Calculated properties

| Crystal | Space group | System | Method | Volume [Å³/atom] | experiment |
|---|---|---|---|---|---|
| H3LaMn | P4/mmm | - | r²SCAN | 11.1 | - |
| potassium hexachloromolybdate(IV) | Fm-3m | - | PBE | 28.2 | volume = 26.55 Å³/atom (diffraction) |
| C2H4OBr2 | P-1 | no spin | r2SCAN+D4 | 13.6 | - |
| BeCo2Ti | Fm-3m | - | PBE | 10.9 | - |
| IRhTe2 | Pca21 | - | PBE+D3 | 26.7 | - |
| sodium peroxide | P-62m | - | r²SCAN | 12.0 | volume = 12.40 Å³/atom (diffraction) |
| Er2ReSi3Ti2 | I4/m | - | r²SCAN | 17.6 | - |
| LaSbSe | P4/nmm | - | r2SCAN+rVV10 | 27.9 | - |